Simulation summary

At the r2SCAN level, monoclinic Rb2Lu2Ti3O10 (Pc, #7) shows an atomic volume of 13 Å^3/atom.
At the r2SCAN+rVV10 level, LiZr6BCl12 (R-3) shows an atomic volume of 22 Å^3/atom.
At the r2SCAN+rVV10 level, trigonal SrCd2As2 (P-3m1, #164) shows an atomic volume of 25 Å^3/atom.
Experiment gives Ba3Nb6Si4O26 (P-62m) a volume of 14.04 Å³/atom (diffraction). At the r2SCAN level, Ba3Nb6Si4O26 (P31m) shows an atomic volume of 14 Å^3/atom.
At the r2SCANh level, Mg8TiBe8Sn15P32 (P-4) shows an atomic volume of 22 Å^3/atom.
At the r2SCAN level, monoclinic Cs2ZnHf5N8 (P2/m, #10) shows an atomic volume of 14 Å^3/atom.
According to HSE06+D3, rhombohedral Bi3InS6 (R3m, #160) has an atomic volume of 24 Å^3/atom.
At the r2SCAN level, monoclinic BaSr3Ge2 (P21/m, #11) shows an atomic volume of 35 Å^3/atom.
According to PBEsol, tetragonal zinc indium telluride (ZnIn2Te4) (I-4, #82) has an atomic volume of 33 Å^3/atom.
According to HSE06, cubic barium indium niobate (Ba2InNbO6) (Fm-3m, #225) has an atomic volume of 14 Å^3/atom.
At the r2SCAN level, Ba32Y15AgO48F16 (Cm) shows an atomic volume of 19 Å^3/atom.
According to r2SCANh, monoclinic In2GeTe6 (C2/c, #15) has an atomic volume of 41 Å^3/atom.
At the PBEsol level, orthorhombic Ti4SiB7 (Pmmm, #47) shows an atomic volume of 9 Å^3/atom.
According to r2SCAN+U, ScIrMo2O8 (Immm) has an atomic volume of 11 Å^3/atom.
At the r2SCAN level, triclinic V17Si40 (P1, #1) shows an atomic volume of 13 Å^3/atom.
According to r2SCAN+rVV10, cubic Y3CoI3 (I4132, #214) (treated as non-magnetic) has an atomic volume of 30 Å^3/atom.
At the r2SCAN level, trigonal Cs2NaGdHF5 (P3m1, #156) shows an atomic volume of 19 Å^3/atom.
At the r2SCAN level, trigonal Ti2W2Pt2C3 (P-3m1, #164) shows an atomic volume of 12 Å^3/atom.
According to r2SCAN, rhombohedral La12Sn3TcO24 (R-3, #148) has an atomic volume of 17 Å^3/atom.
At the r2SCAN level, orthorhombic ScZr7Ni4Pd4Sn8 (Imm2, #44) shows an atomic volume of 20 Å^3/atom.
According to r2SCAN, rhombohedral ScGa3O6 (R3, #146) has an atomic volume of 10 Å^3/atom.
At the r2SCAN level, triclinic Ga2Si2O7 (P-1, #2) shows an atomic volume of 11 Å^3/atom.
At the r2SCAN+rVV10 level, triclinic HgVO3 (P1, #1) shows an atomic volume of 14 Å^3/atom.
According to r2SCAN, orthorhombic FeNi3Pt2 (Cmmm, #65) has an atomic volume of 13 Å^3/atom.